DFT results

Be2GeSiN4 in I-42m / TASK / theoretical TASK band gap indirectness (E_dir − Eg): 0.00 eV
(11-22)-oriented Ti₃V₂As₃ surface in P6₃/mcm / r2SCAN+rVV10 / vacuum work function: 3.96 eV
(001)-oriented TaReO₆ surface in Cmme / r²SCAN / ionization potential: 7.08 eV
(100)-oriented YMg₃(AsO₄)(SO₄)₃ surface in P-4m2 / r²SCAN / specific surface energy: 0.46 J/m2
Sc₇Hf₁₂ZrMo₄N₂₄ in C2 / r²SCAN / bulk modulus B: 265 GPa
Ti₃Zn₂N₂ in P-3m1 / r²SCAN / theoretical E_gap: 0.00 eV
B2 MgTl in Pm-3m / r²SCAN / cell volume per atom: 23.9 Å3/atom [experiment: volume = 23.88 Å³/atom (diffraction)]
GdO in R-3m / r2SCAN+rVV10 / bulk modulus B: 110 GPa
(112)-oriented Be₂GeCN₄ surface in I-4 / r²SCAN (remark: may be polar) / specific surface energy: 2.41 J/m2
(100)-oriented TlBa₆Sr₆(O₂)₁₃ surface in P-1 / r²SCAN / vacuum work function: 4.41 eV
Pt14CuGe in R3m / PBEsol / formation energy per atom: -0.09 eV/atom
TiAuAl in P6₃/mmc / r²SCAN / cell volume per atom: 16.4 Å3/atom
PbS in C2/c / r2SCAN+rVV10 / magnetic moment: 0.00 μB/atom
NaBiSe2 in P41212, (101) surface / r²SCAN / specific surface energy: 0.25 J/m2
(101)-oriented Ag₂MgGeS₄ surface in I-4 / r²SCAN (remark: may be polar) / specific surface energy: 0.50 J/m2
OsAs₂Se in Pnnm / HSE06 / theoretical min. direct gap: 1.26 eV / theoretical band gap with SOC: 0.54 eV